Computed values

We ran HISS on Hf2WAu in Cmmm and found that its mean density of states in a window of roughly ±0.4 eV centred on EF is 0.589 states/eV per atom.
We ran MACE-MPA-0 (machine-learned potential) on BO3Sr in P1 and found that its average volume per atom is 14.3 Å³/atom.
When BiO4P in Cmcm (at a pressure of 6 GPa) is calculated with GGA-PBEsol, the average volume per atom is 12.6 Å³/atom. Experiment gives BiO4P (P21/m) at ambient pressure a volume of 13.44 Å³/atom (diffraction).
We ran GGA-PBEsol on As2BGa3Sb2 in Pmm2 (remark: without LO-TO splitting) and found that its top zone-centre optical mode is 510 cm-1.
When AlKTe2 in I4/mcm is calculated with r²SCAN (remark: without LO-TO splitting), the top zone-centre optical mode is 344 cm-1.
We ran r²SCAN on Ag3BiS2Te2 in C2 and found that its enthalpy of formation is -0.07 eV per atom.
When AgLaSe3Sr in Cmcm is calculated with GGA-PBEsol, the average volume per atom is 26.5 Å³/atom.
When Ga5BN6 in P3m1 is calculated with HSE, the average electron effective mass is 0.24 mₑ.
We ran DD-r2SCANH on θ-Al2O3 (at a pressure of 4.5 GPa) and found that its theoretical energy band gap is 8.66 eV. Experiment gives Al2O3 (θ, C2/m) at ambient pressure a band gap of 7.4 eV.
We ran DFT-LDA on InTe in R-3m (remark: doubtful: the gap is so narrow that the bands may be crossed or inverted) and found that its theoretical smallest direct gap is 0.095 eV. Experiment gives InTe (I4/mcm) a band gap of 0.22 eV (polycrystal, optical absorption).
When Cd5SnS4Te2 in P3m1 is calculated with r²SCAN, the enthalpy of formation is -0.58 eV per atom.
When Al3NbNiRh in I4/mmm is calculated with GGA-PBEsol, the mean density of states in a window of roughly ±0.4 eV centred on EF is 0.518 states/eV per atom, the G_VRH is 63.03 GPa, the aggregate Young's modulus Y (VRH) is 168.8 GPa, the frequency of the highest optical mode at Γ in the computed cell is 361.1 cm-1, the energy of mixing ΔE_mix (reference states: NbNi2Al3 and NbRh2Al3, both in space group P4/mmm) is 32.27 meV per atom and the ν (Hill average) is 0.339.
When In2Si2Y in I4/mmm is calculated with MS1, the enthalpy of formation is 0.02 eV per atom.
We ran r2SCAN+SOC on NbRu2Mo3 in Amm2 and found that its theoretical energy band gap is 0.00 eV.
We ran HISS on CuO3Sr2 in Immm and found that its theoretical energy band gap is 0.00 eV. When it is measured, the optical gap is 1.5 eV (roughly, the absorption edge, at an unstated temperature).
We ran HSE on CaAu2Si in R-3m and found that its average volume per atom is 21.3 Å³/atom.
When Al2NP in Pmc2_1 (-4.5% [010] uniaxial strain) is calculated with r²SCAN, the a-axis lattice constant is 3.521 Å, the cell length b is 5.769 Å, the c-axis length is 5.667 Å, the density is 2.855 g/cm3, the average nearest-neighbour interatomic distance is 2.014 Å and the shortest N–X distance (X in the first shell) is 1.898 Å.
When Co4HfIr in F-43m is calculated with SevenNet-l3i5 (machine-learned potential) (remark: without LO-TO splitting), the top zone-centre optical mode is 378 cm-1.
When CHf4O3 in P4/mmm is calculated with MACE-MPA-0 (machine-learned potential), the bulk modulus is 230 GPa.
When TlSiTe3 in P-31m is calculated with r2SCAN+rVV10 (remark: without LO-TO splitting), the top zone-centre optical mode is 457 cm-1.
When SiTa2 in P6_3/mmc is calculated with r²SCAN, the ρ0λ along c is 10.59 10⁻¹⁶ Ω m².
We ran PBEsol+D3(BJ) on ordered Cd0.25Zn0.75O in Amm2 and found that its hole effective mass (harmonic mean over directions) is 0.284 mₑ.
We ran r²SCAN on ordered Ge0.25Si0.75 in P2/m and found that its average volume per atom is 20.7 Å³/atom.
When CaClO2Sb in P2_1/m ((001) biaxial strain, ε∥ = +2%, ε⊥ = 0) is calculated with evGW@r2SCAN, the theoretical smallest direct gap is 6.104 eV.
We ran PET-OMAD-S (machine-learned potential) on CHf2N2Zr in I4/mmm and found that its bulk modulus is 244 GPa.
When HfMnN2 in P3m1 is calculated with HSE (remark: doubtful: a missing or small moment may come from starting with too little spin, or none), the theoretical energy band gap is 0.00 eV.
We ran HSE on tetragonal GeO2 (sheared by +4.5% between the [001] and [110] axes) and found that its strain-induced change in total energy is 9.294 meV per atom and its shear component of the stress tensor is 7.130 GPa.
We ran GGA-PBEsol on O7Si2Y2 in Fd-3m and found that its average volume per atom is 10.1 Å³/atom. Experimentally, O7Si2Y2 (C2/m) has a volume of 12.92 Å³/atom (280 K, diffraction).
When LaNi2P2 in I4/mmm ((001) biaxial strain, ε∥ = +2%, ε⊥ = 0) is calculated with GGA-PBEsol, the mean density of states in a window of roughly ±0.2 eV centred on EF is 0.391 states/eV per atom, the unscreened plasma energy averaged over polarisation directions is 4.066 eV, the Drude ħω_p (ab-plane component) is 3.884 eV, the unscreened plasma frequency along c is 4.409 eV, the orientationally averaged ρλ figure of merit is 15.04 10⁻¹⁶ Ω m² and the basal-plane ρλ is 16.61 10⁻¹⁶ Ω m².
When GeSi2VW2 in Cmmm is calculated with SG4, the mean density of states in a window of roughly ±0.2 eV centred on EF is 0.667 states/eV per atom.
When MoO6TiV2 in R3 (biaxial ε∥ = +2.4%, (11-20) plane) is calculated with GGA-PBEsol, the average volume per atom is 10.1 Å³/atom.
When Hf2ZrSeTe5 in P3m1 (at 8 GPa) is calculated with HSE06+D3(BJ), the average volume per atom is 23.6 Å³/atom.